DFT results

DFT-HSE06 predicts that Ga1 La1 Se2 in P2₁, monoclinic (at 4 GPa) (remark: without LO-TO splitting) has a highest optical phonon frequency at Γ of 243 cm-1.
PET-OMat-S (machine-learned potential) predicts that Ag2 Pd1 Y3 in P4/mmm, tetragonal (remark: without LO-TO splitting) has a highest optical phonon frequency at Γ of 146 cm-1.
DFT-r2SCAN predicts that FeCr2S4 in C2/m (at 6 GPa) (remark: without LO-TO splitting) has a highest optical phonon frequency at Γ of 464 cm-1. In experiments on FeCr2S4 (cubic spinel, Fd-3m) at ambient pressure, the highest zone-centre phonon is 380 cm⁻¹ (single crystal, FIR reflectivity).
DFT-HSE06 predicts that In1 V2 in I4/mmm, tetragonal ((001) in-plane biaxial strain of -1%) (remark: without LO-TO splitting) has a highest optical phonon frequency at Γ of 330 cm-1.
DFT-r2SCAN gives NiAs-type PdTe (uniaxially strained by -0.75% along [0001]) (remark: without LO-TO splitting) a highest optical phonon frequency at Γ of 173 cm-1.
DFT-PBEsol predicts that AgAlCl3Br in P1 (on the lattice of AgGaCl3Br) (remark: without LO-TO splitting) has a highest optical phonon frequency at Γ of 472 cm-1.
HSEsol predicts that Mg2CdZn2Te5 in I-4m2 (remark: without LO-TO splitting) has a highest optical phonon frequency at Γ of 302 cm-1.
DFT-r2SCAN gives Al2 Be1 Se1 Te3 in P1, triclinic (remark: without LO-TO splitting) a highest optical phonon frequency at Γ of 457 cm-1.
MACE-MPA-0 (machine-learned potential) gives Y3InN in Pm-3m (on the lattice of Sc3InN) (remark: without LO-TO splitting) a highest optical phonon frequency at Γ of 497 cm-1.
DFT-PBEsol predicts that Nb1 Ni2 in P6/mmm, hexagonal (lattice parameters set to MoNi₂ values) (remark: without LO-TO splitting) has a highest optical phonon frequency at Γ of 308 cm-1.
DFT-r2SCAN gives ordered K₀.₅Na₀.₅CuSe in P3̄m1, trigonal ((0001) in-plane biaxial strain of -2%) (remark: without LO-TO splitting) a highest optical phonon frequency at Γ of 229 cm-1.
DFT-r2SCAN gives Ba3 O8 Sb2 in R3̄m, rhombohedral ((0001) plane strained biaxially by +2.4%, remaining dimensions unchanged) (remark: without LO-TO splitting) a highest optical phonon frequency at Γ of 761 cm-1.
DFT-r2SCAN predicts that D019 WCo₃ in P6₃/mmc, hexagonal ((101̄0) in-plane biaxial strain of -3%) (remark: without LO-TO splitting) has a highest optical phonon frequency at Γ of 331 cm-1.
PET-OMAD-S (machine-learned potential) predicts that Al9 Mo2 Ti1 in Fmmm, orthorhombic (remark: without LO-TO splitting) has a highest optical phonon frequency at Γ of 393 cm-1.
DFT-r2SCAN predicts that Hf1 Ni1 S4 Zr1 in Cm, monoclinic ((001) in-plane biaxial strain of +1%) (remark: without LO-TO splitting) has a highest optical phonon frequency at Γ of 373 cm-1.
PET-MAD-S 1.6+D3(BJ) (machine-learned potential) gives Bi1 Na3 S4 in I4̄3m, cubic (remark: without LO-TO splitting) a highest optical phonon frequency at Γ of 333 cm-1.